Calculated properties

compound; space group; case; method; remark; result; measured
tungsten molybdenum sulfide WMoS4; P-6m2; [1-100] axis strained uniaxially by +2%; GFN1-xTB (tight binding); doubtful: it relaxed to a cell whose proportions differ from the given one's by over 8%; volume 18 Å^3/atom; -
hafnium titanium molybdenum silicide HfTiMo2Si4; Pm; -; PET-OMat-S (machine-learned potential); -; volume 15 Å^3/atom; -
Ge2InSbTe5; P3m1; [11-20] axis strained uniaxially by +1%; rev-vdW-DF2; -; "density of states within about 0.2 eV of the Fermi energy 0.330 states/eV per atom; ΔE vs. the undeformed cell 0.344 meV atom⁻¹; tension-positive uniaxial stress 0.398 GPa"; -
WMoTe4; P-6m2; at 1.5 GPa; HSE06@PBE; -; theoretical smallest direct gap 1.502 eV; -
K2TaSbO6; P4/mmm; -; DFT-PBEsol; -; electron band mass 0.23 mₑ; -
Y2SeTe2; P-6m2; -; GW (G₀W₀@PBE); -; theoretical smallest direct gap 2.292 eV; -
Ni-Nb-Mo compound NiNbMo2; Fm-3m; -; DFT-PBE; -; volume 15 Å^3/atom; -
ZnGeN2; P3m1; -; PET-OMat-S+D3(BJ) (machine-learned potential); -; volume 12 Å^3/atom; ZnGeN2 (Pna21): volume 11.40 Å³/atom (diffraction)
TiNbSe2Te2; Pm; -; MACE-MPA-0 (machine-learned potential); -; "Hill shear modulus 14.90 GPa; E_Hill 35.59 GPa; VRH Poisson's ratio 0.194; speed of sound (longitudinal, polycrystalline) 2.642 km s⁻¹; transverse acoustic velocity vT in polycrystalline form 1.627 km s⁻¹; θD from the mean sound velocity 177.7 K"; -
4H-ZnS; P6_3mc; (0001)-plane biaxial strain: +0.5%; DFT (LDA); -; theoretical smallest direct gap 2.157 eV; unstrained ZnS (4H, P63mc): band gap 3.85 eV
wurtzite InAs; P6_3mc; [1-100] axis strained uniaxially by +1%; DFT-PBE; -; frequency of the lowest Γ-point optical mode (negative values denote imaginary frequencies) 38.52 1/cm; -
molybdenum telluride MoTe2; -; 2D slab, +2.4% equibiaxial in-plane strain; DFT-PBEsol; -; "ΔE vs. the undeformed cell 12.97 meV atom⁻¹; mean in-plane stress (σxx + σyy)/2 (negative in compression) 2.422 N/m"; -
zirconium indium sulfide Zr2InS3; P-3m1; (10-10)-plane biaxial strain: +0.8%; DFT-PBE; -; "length of lattice vector c 11.42 Å; mass per unit volume 4.879 g/cm3; mean nearest-neighbour distance 2.730 Å; minimum first-shell coordination distance d_min of In 3.466 Å; maximum first-shell bond length around indium 3.703 Å; strain component in the direction normal to (10-10) -0.462 %"; -
RbFeSe2O8; P321; -; PBE+U; -; theoretical band gap on the k-point mesh, which may exceed the true gap (0 if below 0.1 eV) 2.20 eV; -
beta-CsCl; -; [110] axis strained uniaxially by -2%; DFT-HSE06; -; theoretical smallest direct gap 6.332 eV; unstrained CsCl (Pm-3m): band gap 8.3 eV
InGa2SbAs2; P3m1; -; SevenNet-l3i5 (machine-learned potential); -; "Hill shear modulus 21.39 GPa; E_Hill 55.27 GPa; second-order elastic constant C11 73.94 GPa; second-order elastic constant C12 29.75 GPa; second-order elastic constant C13 27.31 GPa; second-order elastic constant C33 81.80 GPa"; -